| crystal | symmetry | system | experimental value | functional | result |
|---|---|---|---|---|---|
| brownmillerite Sr2In2O5 | Ima2 | - | volume 15.46 Å³/atom (diffraction) | PBEsol+D3(BJ) | volume per atom 15.3 Å³ per atom |
| alpha-yttrium | - | - | - | r²SCAN | density of states within about 0.2 eV of the Fermi energy 1.847 states/eV per atom |
| Cd4SSeTe2 | Pm | - | - | optB88-vdW | calculated energy band gap 0.00 eV |
| HfTi3O8 | Cm, #8 | sheared by +2.4% between the [001] and [010] axes | - | GGA-PBEsol | mean nearest-neighbor separation 1.867 Å; minimum first-shell coordination distance d_min of Ti 1.761 Å; maximum first-shell bond length around titanium 2.178 Å |
| Pb3Si5C4 | P3m1 | at 4 GPa | - | DFT-LDA | density of states within about 0.4 eV of the Fermi energy 0.197 states/eV per atom |
| NaReO4 | I41/amd | - | - | vdW-DF | lowest optical-branch frequency at the BZ center (negative for an imaginary mode) -57.47 1/cm |
| ZnS2O5 | Pbcn, #60 | - | - | GGA-PBEsol | mass density 3.488 g/cc; mean nearest-neighbor separation 1.611 Å; cell parameter a 6.426 Å; length of lattice vector b 10.10 Å; cell parameter along the c axis 6.146 Å; average nearest-neighbor distance at the 3-coordinate S site 1.584 Å |
| Mg2ZrSnO6 | I4/m, #87 | - | - | MACE-MPA-0+D3(BJ) (machine-learned potential) | volume per atom 12.4 Å³ per atom |